Calculated properties

We ran r2SCAN meta-GGA on Hg4STe3 [R3m, rhombohedral] (on the lattice of Cd4STe3) and found that its softest optical mode frequency at q = 0 (negative if unstable) is 13.62 cm⁻¹.

We ran OFR2 on Ni3Sr [R-3m, rhombohedral] and found that its E_f is -0.04 eV atom⁻¹.

We ran r2SCAN meta-GGA on YSi2TaS8 [I-4m2, tetragonal] and found that its average volume per atom is 21.4 Å3/atom.

When oxygen [Cmcm, orthorhombic] (at 1.5 GPa) is calculated with r2SCAN+D3(BJ) (remark: without LO-TO splitting), the highest phonon wavenumber at q = 0 (without LO–TO splitting) is 1612 cm⁻¹.

When CuCo3Ti2 [R-3m, rhombohedral] is calculated with DFT (PBEsol), the average volume per atom is 12.1 Å3/atom.

When Rh2Ta [Cmcm, orthorhombic] is calculated with DFT-LDA, the density of electronic states g(E) within roughly 0.2 eV on either side of the Fermi level is 0.668 states/eV per atom.

We ran DFT (PBEsol) on α-quartz silicon(IV) oxide [P3_221, trigonal] (at 1.5 GPa) and found that its average volume per atom is 12.4 Å3/atom. In the lab, SiO2 (P3221) at ambient pressure shows a volume of 13.03 Å³/atom (diffraction).

We ran evGW0@r2SCAN on HfSnO4 [Cmmm] and found that its calculated E_g is 4.48 eV.

We ran r2SCAN meta-GGA on Fr2LuAgI2Br4 [I4/mmm] (remark: doubtful: the cell and its end members may not have kept one structure) and found that its enthalpy of mixing ΔH_mix from the Fm-3m end members Fr2LuAgBr6 and Fr2LuAgI6 is 6.584 meV per atom.

When BAl2P2As [I-4m2, tetragonal] is calculated with PET-OMAD-S (machine-learned potential) (remark: without LO-TO splitting), the highest phonon wavenumber at q = 0 (without LO–TO splitting) is 629 cm⁻¹.

When PdNbHf [P4/nmm, tetragonal] (on the lattice of HfNbAg) is calculated with DFT (PBEsol) (remark: doubtful), the ħω_p (directional average) is 4.150 eV and the ħω_p,ab is 4.236 eV.

We ran HSE06 hybrid DFT on Mn3PtAs [P-4m2] and found that its E_f is -0.18 eV atom⁻¹.

We ran r2SCAN meta-GGA on CoGe2 [Fm-3m] and found that its a-axis lattice constant is 5.600 Å, its ρ is 7.721 g/cm³, its mean NN distance is 2.425 Å and its mean Ge–neighbor distance (4 nearest neighbors) is 2.425 Å. In experiments on CoGe2 (face-centered orthorhombic), the density is 7.5 g/cm³.

We ran MACE-MPA-0 (machine-learned potential) on AlB2-type Zn2Sc and found that its incompressibility is 73 GPa.

We ran PBEsol+D3(BJ) on CH3Cl [Cmc2_1, orthorhombic] (remark: without LO-TO splitting) and found that its highest phonon wavenumber at q = 0 (without LO–TO splitting) is 3087 cm⁻¹.

We ran DFT (PBEsol) on BeZnTe2 [P3m1] (-1.5% biaxial strain in the (0001) plane) (remark: without LO-TO splitting) and found that its highest phonon wavenumber at q = 0 (without LO–TO splitting) is 469 cm⁻¹.